DFT results

| Compound | Symmetry | Case | Functional | Remark | V/N [A^3/atom] | measured |
|---|---|---|---|---|---|---|
| Cu3Pd3In2SnSb | Pm | +0.5% (001) biaxial strain | DFT (r2SCAN) | - | 18.0 | - |
| ZrTiSnS6 | R3 | +2% (0001) biaxial strain | r2SCAN+D3(BJ) | - | 22.3 | - |
| YFeO3 | Imma | - | DFT-PBEsol | doubtful | 10.5 | YFeO3 (Pnma): volume = 11.19 Å³/atom (diffraction) |
| MnZrO3 | R3c | -0.75% (0001) biaxial strain | PET-OMat-S (machine-learned potential) | - | 12.5 | - |
| Sr4As2ClBr | P-1 | - | PET-MAD-S 1.6+D3(BJ) (machine-learned potential) | - | 30.9 | - |
| ordered CeSeBr0.5Cl0.5 | P-4m2 | +1% axial strain in the [001] direction | DFT-PBEsol | - | 24.4 | - |
| In2SbSe | R-3m | - | PET-OMat-S (machine-learned potential) | - | 27.4 | - |
| La3RuSn | Pm-3m | - | vdW-DF-cx | - | 31.5 | - |
| KBaP | F-43m | +2.4% biaxial strain in the (110) plane | PET-MAD-S 1.6 (machine-learned potential) | - | 37.8 | - |
| Al2Te3 | I41md | - | WC | - | 35.1 | - |
| In3Se2S | P3m1 | at a pressure of 6 GPa | r2SCAN+D3(BJ) | - | 24.9 | - |
| Sr3Ag2Zn2Sb4 | P-3m1 | - | optPBE-vdW | - | 29.0 | - |
| ordered Hf3Al0.5Ga0.5N | Amm2 | +1.6% axial strain in the [001] direction | DFT-PBEsol | - | 16.3 | - |
| InAu2Al2P5 | C2221 | - | SevenNet-0 (machine-learned potential) | - | 22.2 | - |
| TiTaO4 | P2/c | - | DFT (r2SCAN) | - | 11.2 | - |
| CoSn2 | I4/mcm | -0.75% axial strain in the [001] direction | DFT (r2SCAN) | - | 18.0 | unstrained CoSn2 (I4/mcm): volume = 18.42 Å³/atom (diffraction) |
| La6GePb2 | Amm2 | - | DFT (r2SCAN) | - | 32.8 | - |
| SbInPAs | R3m | at a pressure of 4 GPa | r2SCAN+rVV10 | - | 27.3 | - |
| Rh7Ag | Fm-3m | - | MACE-MPA-0 (machine-learned potential) | - | 14.5 | - |
| Cd2ScPd3 | P4/mmm | - | DFT (r2SCAN) | - | 17.3 | - |
| Fe4IrRhSi2 | P-4m2 | - | DFT-PBEsol | - | 11.8 | - |
| CuSbSe | Pmn21 | - | DFT (r2SCAN) | - | 21.4 | - |
| HfAlNbN3 | P-3m1 | P-3m1 atomic arrangement with 0% mixed pairs | DFT (r2SCAN) | - | 10.3 | - |
| Be2Zn3S3Te2 | R3m | - | DFT (r2SCAN) | - | 21.0 | - |